In2Ga3As5 in C2 by PET-OMat-S (machine-learned potential) -> E_f -0.28 eV/atom
tetragonal ordered Ga0.5Al0.5P in P-4m2 by GFN1-xTB (tight binding) -> bulk modulus B_0 69 GPa
pyrite-type PdSe2 by PW91 -> electronic DOS in a window of about ±0.4 eV centered on the Fermi energy 0.552 states/eV per atom
rhombohedral Mn2HfTiO6 in R3, Bi_Hf center, 1 in every 4 substituted by DFT (LDA) -> unit-cell parameter a 5.145 angstrom, cell length c 13.98 angstrom, average bond length at the dopant site (6 nearest neighbors) 2.308 angstrom, volumetric strain based on volume per atom 0.923 %
rhombohedral ordered Sn0.5Ge0.5 in R-3m, (0001) facet, H-terminated 7.1 Å slab by PBE+D3(BJ) -> ionisation energy 4.68 eV
A15 Nb3Ge, As_Ge center, 1 in every 8 substituted by DFT (r2SCAN) (remark: doubtful: the average over energy may be far from the value at the Fermi level itself, and can even change the other way) -> electronic DOS in a window of about ±0.4 eV centered on the Fermi energy 0.995 states/eV per atom
Mg3Au in P63/mmc, (0001) surface, 12.8 Å film by DFT-PBEsol (remark: doubtful: it includes the strain energy of another functional's geometry) -> specific surface energy 0.96 J/m2
monoclinic HfSiO4 in P21/c by SevenNet-l3i5 (machine-learned potential) -> E_f -2.95 eV/atom; vs measured: HfSiO4 (I41/amd): formation enthalpy -2050 kJ/mol, or -3.542 eV/atom (powder, 298 K, drop solution calorimetry)
MnP-type PtGe in Pnma, (100) facet, 8.6-Å-thick slab by DFT (LDA) -> average nearest-neighbour interatomic distance 2.454 angstrom, film thickness measured between the outermost atomic centers 7.614 angstrom, smallest interatomic separation 2.420 angstrom
Co2FeAl in Fm-3m by DFT-PBE -> Fermi-surface average of v_F 6.312 10⁵ m/s, largest atomic spin magnetic moment 2.713 μB; vs measured: CoFe0.5Al0.5 (Pm-3m): ordered moment 2.68 μB (film, 10 nm, for Fe, 300 K, XMCD sum rules)
trigonal LaScAl2O6 in P-3m1 by DFT-PBE -> average volume per atom 12.1 Å³ per atom
WMo2C3 in P-6m2, (11-20) surface, 7.2 Å film by DFT (LDA) (remark: doubtful) -> electronic DOS in a window of about ±0.2 eV centered on the Fermi energy 0.403 states/eV per atom
romarchite (SnO), 2D sheet, 2 layers thick by LDA (VWN) -> calculated E_g^dir 2.133 eV; vs measured: bulk SnO (P4/nmm): smallest direct gap 2.27 eV
GaAlWO6 in P-421m, (100) surface, 9.2 Å film by DFT-PBEsol -> electron affinity 6.18 eV
monoclinic Bi2Sb2S3TeSe2 in Pm by PBE+D3(BJ) -> mean nearest-neighbour (NN) distance of selenium for a coordination number of 3 2.932 angstrom, mean nearest-neighbour (NN) distance of tellurium for a coordination number of 3 3.083 angstrom
orthorhombic AgCuAs2Te2 in Pmn21 by AM05 -> electronic DOS in a window of about ±0.4 eV centered on the Fermi energy 0.240 states/eV per atom